Calculations on the (100) surface of TiNi4Cu3 [I4/mmm] (5.5 Å film) with r²SCAN yield a calculated band gap of 0.0 eV.

With r²SCAN+SOC, we obtain for the (10-10) surface plane of ScPd6Sn2 [P-62m] (6.5 Å film) a calculated band gap of 0.0 eV.

Calculations on the (11-20) surface plane of Nb2V2CN3 [P3m1] (4.3 Å film) with GGA-PBEsol yield a calculated band gap of 0.0 eV.

Calculations on a (010) slab of SrRuSi2 (about 8 Å thick (on the ordered crystal's own axes), with Fe for the outermost Ru) with GGA-PBEsol yield a calculated band gap of 0.0 eV.

With GGA-PBEsol, we obtain for BaMn2Bi2 [P21/m] (remark: not the ground state) a calculated band gap of 0.0 eV.

With GGA-PBEsol, we obtain for CaNiSi2 [P63/mmc] a calculated band gap of 0.0 eV.

With HSE, we obtain for the (10-11) surface of TiAl [R-3m] (10.0 Å film) a calculated band gap of 0.0 eV. Experimentally, bulk TiAl (P4/mmm) has a band gap of 0 eV (metallic, no gap).

With HSE, we obtain for the (010) surface plane of InAuAs2 [C2/m] (7.4 Å film) a calculated band gap of 0.0 eV.

Calculations on Hf3Ge2 [P4/mbm] with GGA-PBEsol yield a calculated band gap of 0.0 eV. Experiment gives Hf3Ge2 (P4/mbm) a band gap of 0 eV (metallic, no gap).

With r²SCAN, we obtain for the (100) surface plane of ZrCd [P4/nmm] (9.2 Å film) a calculated band gap of 0.0 eV.

Calculations on YPd2Ga [Pnma] with HSE yield a calculated band gap of 0.0 eV.

With HISS, we obtain for the (11-20) surface of Cs3Cl2Br [P-3m1] (12.4 Å film) a calculated band gap of 5.4 eV.